Simulation summary

crystal & space group & system & functional & remark & result & experiment \\
\hline
Li2ThI6 & P-31c & - & r²SCAN+rVV10 & - & modulus of rigidity (G) 9 GPa; Young's modulus E 24 GPa & - \\
Cs2LaPd5As2 & I4/mmm & - & r2SCAN & - & magnetic moment 0.00 μB/atom & - \\
La4Al6O15 & C2/c & - & PBEsol ΔSCF, scaled to measurement & - & predicted lowest Ce³⁺ 4f → 5d excitation energy 3.82 eV & - \\
Ta4NbWRe4 & I4/mmm & (118) surface & r2SCAN & - & surface formation energy 3.49 J/m² & - \\
NaLuO2 & R-3m & - & r²SCAN+rVV10 & - & density ρ 7.38 g/cm^3; atomization energy per atom 5.94 eV/atom & - \\
BeB10C4 & C2 & (31-1) surface & r2SCAN & may be polar & surface formation energy 2.33 J/m² & - \\
KBaRh3PtBi4 & P-1 & - & r²SCAN+rVV10 & - & magnetic moment 0.00 μB/atom & - \\
MgBe2(PO4)2 & R3 & - & HSE06 & - & E_form -2.63 eV/atom & - \\
Ba3PtO(110) slab & Pm-3m & - & r²SCAN+rVV10 & - & surface formation energy 0.25 J/m² & - \\
Ba3PbO5 & P4/ncc & (111) surface & r²SCAN+rVV10 & - & surface formation energy 0.83 J/m² & - \\
Sr2Cu2ZrSe5 & C2/m & (10-1) surface & r2SCAN & - & surface formation energy 0.27 J/m² & - \\
Y7Cu16TaO32 & C2 & - & r²SCAN+U & the magnetic order is undecided & highest magnetic moment on any atom 0.64 μB; magnetisation μ0M 0.00 T; magnetic energy difference ΔE = E_other − EFM (lowest-energy other order) -1 meV per magnetic atom & - \\
LaTiClF6 & P63/mmc & - & r2SCAN & - & E_form -3.80 eV/atom & - \\
Mg4Co7P6 & Im-3m & - & r2SCAN & - & density ρ 5.64 g/cm^3; E_hull (compound itself excluded from the hull) 69 meV per atom; atomization energy per atom 4.09 eV/atom; N(EF) 0.32 per eV per atom & - \\
BiNbO5 & Cc & - & HSE06 & - & calculated energy band gap 2.21 eV & - \\
ordered Hg0.25Cd0.75Te & I-42m & neutral Cd-site vacancy & r²SCAN+rVV10 & - & change in total supercell magnetisation on introducing a vacancy 0.00 μB & - \\
Hf4TlGaPbN2 & P3m1 & (01-11) surface & r2SCAN & - & surface formation energy 1.23 J/m² & - \\
manganese mononitride (MnN) & F-43m & - & r2SCAN & - & modulus of rigidity (G) 38 GPa; Young's modulus E 106 GPa & - \\
FeAlCrO4 & Imma & - & r2SCAN & - & density ρ 4.72 g/cm^3; E_hull (compound itself excluded from the hull) 27 meV per atom; atomization energy per atom 5.73 eV/atom & - \\
Dy5Zr3Ir2Al2 & F-43m & - & r2SCAN & - & E_form -0.50 eV/atom & - \\
Sn(SO4)F2 & P21/c & - & r²SCAN+rVV10 & - & volume per atom 11.8 Å³ per atom & - \\
tin(IV) oxide (SnO2) & Pnma & - & HSE06 & - & calculated energy band gap 3.26 eV & SnO2 (P42/mnm): band gap 3.5 eV (n-type electrode) \\
RuOsTe4 & P2/m & - & r²SCAN+rVV10 & - & bulk modulus B0 127 GPa & - \\
CaMnHfO4 & Pmc21 & - & r²SCAN+U & - & bulk modulus B0 144 GPa & - \\
Se8S & C2 & - & r²SCAN+rVV10 & - & volume per atom 26.6 Å³ per atom & - \\
Rb2Ni2(SO4)3 & P213 & - & r²SCAN+U & - & ΔE for the lowest-energy site swap of two unlike atoms 1.89 eV & - \\
TiFeCo2 & P4/mmm & - & r2SCAN & - & magnetic moment 1.39 μB/atom & - \\
MnFe3N4 & R3m & - & r2SCAN & - & highest magnetic moment on any atom 3.13 μB; magnetisation μ0M 0.00 T; absolute DOS spin polarization at EF 0.00 % & - \\
erbium borate (ErBO3) & R-3c & H at an interstitial site & the study of a defect (r²SCAN, against HSE06's band edges) & - & formation energy of the defect with the Fermi level at mid-gap, under growth conditions that favour it 1.77 eV & - \\
Sn7Ge15IrO44(AsO4) & P1 & no spin & r²SCANh & - & density ρ 5.22 g/cm^3 & - \\
NaSbO2(OH)2 & C2/c & - & HSE06 & - & calculated smallest direct gap 4.92 eV & - \\
RaRh2P4 & I4/mmm & - & r2SCAN & - & magnetic moment 0.00 μB/atom & - \\